Calculated properties

Task: estimate the PBEsol result for InAl (space group Cmcm).
Answer: mean Fermi speed 11.55 10⁵ m/s, GH 11.92 GPa, polycrystalline Young's modulus (Hill) 33.27 GPa, isotropic Poisson ratio (VRH) 0.395, isotropic aggregate VP 3.515 km/s and aggregate shear-wave velocity VS 1.462 km/s

Q: What does r²SCAN+D3(BJ)-ATM give for Zn4SSeTe2 (space group I-42m)?
A: The me* is 0.15 m_e.

Q: What does PBEsol give for HgCd5S2Te4 (space group P3m1)?
A: The bulk modulus K is 45 GPa.

Task: estimate the HSE06 result for Ba2TlNbO6 (space group I4/m).
Answer: formation energy per atom -2.41 eV/atom

Task: estimate the PET-OMat-S (machine-learned potential) result for Ta2Pt3 (space group I4/mmm).
Answer: softest optical mode frequency at q = 0 (negative if unstable) 61.14 cm⁻¹

Q: What does r²SCAN give for SrMn2P2 (space group P-3m1) (in the unit cell of CaMn2P2)?
A: The magnetization M is 1.16 μB per atom.

Q: What does MACE-MPA-0 (machine-learned potential) give for Pd7Cd (space group Fm-3m) (uniaxial [110] strain of +2.4%, laterally clamped)?
A: The strain-induced change in total energy is 5.527 meV/atom and the σ_uniaxial (tensile > 0) is 4.410 GPa.

Task: estimate the PBEsol result for ZnHg4S4Te (space group I-4) (remark: without LO-TO splitting).
Answer: ω_max(Γ) 290 cm⁻¹

Task: estimate the PBEsol result for SrPd2In5 (space group Immm) (remark: without LO-TO splitting).
Answer: ω_max(Γ) 212 cm⁻¹

Task: estimate the r²SCAN result for RbVF6 (space group R-3m).
Answer: directionally averaged hole effective mass (harmonic mean) 4.296 m_e

Experimentally, Li3PO4 (Pnma) has a volume of 9.83 Å³/atom (diffraction).
Task: estimate the HSE06 result for lithium phosphate (space group I-42m).
Answer: volume 9.6 Å³ per atom

Q: What does r²SCAN+rVV10+SOC give for K2Ta2SeS3 (space group P3m1) (remark: doubtful)?
A: The directionally averaged hole effective mass (harmonic mean) is 0.474 m_e.

Task: estimate the MS0 result for TiWSi (space group I4mm).
Answer: formation energy per atom -0.23 eV/atom

Q: What does MACE-MPA-0 (machine-learned potential) give for BaSr3Pt4Ni4 (space group Pmm2)?
A: The aggregate shear-wave velocity VS is 1.919 km/s and the Debye temperature derived from elastic moduli is 238.8 K.

Task: estimate the HSEsol result for In5As4P (space group Imm2).
Answer: directionally averaged hole effective mass (harmonic mean) 0.088 m_e

Task: estimate the r²SCAN result for Mg2Sc2Au2AgZn (space group P-4m2).
Answer: ρ(300 K) 19.7 uOhm cm

Task: estimate the r²SCAN result for Ti2GeN (space group R-3m).
Answer: lattice parameter a 3.032 Å, c 19.52 Å, mass density 5.846 g/cm3 and mean nearest-neighbour distance 2.250 Å

Q: What does HSE03 give for FrFeF6 (space group R-3m) (on the lattice of FrRuF6)?
A: The softest optical mode frequency at q = 0 (negative if unstable) is 20.84 cm⁻¹.

Task: estimate the r²SCAN result for ScPdPtSn (space group F-43m).
Answer: mass density 11.00 g/cm3, mean nearest-neighbour distance 2.836 Å, lattice parameter a 6.550 Å and avg. NN distance at the Pt site (8 neighbors) 2.836 Å

In experiments on CaSO4 (Cmcm), the volume is 12.73 Å³/atom (diffraction).
Q: What does LDA give for calcium sulfate (space group I41/amd)?
A: The volume is 11.8 Å³ per atom.

Task: estimate the PBEsol result for YScAl2N4 (space group P2/m) (+2.4% (001) biaxial strain).
Answer: strain-induced change in total energy 17.97 meV/atom and mean in-plane stress σ∥ (positive = tensile) 11.12 GPa

Q: What does r²SCAN give for InB5P4As2 (space group P3m1)?
A: The softest optical mode frequency at q = 0 (negative if unstable) is 33.51 cm⁻¹.

Measurements on unstrained MgTe (zincblende, F-43m) find a band gap of 3.4 eV (direct, low temperature).
Task: estimate the mTASK result for zinc-blende magnesium telluride (uniaxial strain ∥ [001]: -3.6%).
Answer: theoretical band gap Eg 4.65 eV

Task: estimate the r²SCAN result for NaZn2GaO4 (space group I-42m) (+1% (110) biaxial strain).
Answer: theoretical band gap Eg 2.11 eV

Q: What does r²SCAN give for Sc3Co6ZnIn2 (space group C2/m)?
A: The mass density is 7.715 g/cm3, the mean nearest-neighbour distance is 2.594 Å, the lattice parameter a is 8.721 Å, the unit-cell edge length b is 5.949 Å, the c is 6.728 Å and the lattice parameter β (conventional cell) is 104.9 °.

Q: What does PBEsol give for Sc3In2YN6 (space group P2/m)?
A: The volume is 12.2 Å³ per atom.

Q: What does mBJ give for Sc2InAlN4 (space group Pm) (+1% uniaxial strain along [010])?
A: The theoretical band gap Eg is 2.81 eV.

Q: What does MACE-MPA-0 (machine-learned potential) give for YFe2Ga2C (space group P4/mmm) (remark: without LO-TO splitting)?
A: The ω_max(Γ) is 528 cm⁻¹.

Task: estimate the r²SCAN+D3(BJ) result for TiSnSe4 (space group P-3m1).
Answer: formation energy per atom -0.84 eV/atom

Task: estimate the r²SCAN result for Na2TaBiO6 (space group Fm-3m).
Answer: volume 13.1 Å³ per atom

Q: What does revTPSS give for La4Ag3Zn (space group P4/mmm) (at 2 GPa)?
A: The density of electronic states g(E) within roughly 0.2 eV on either side of the Fermi level is 1.063 states/eV per atom.

Task: estimate the PBEsol result for Fr4Na4Te3Se (space group I4mm).
Answer: static dielectric constant ε0 9.7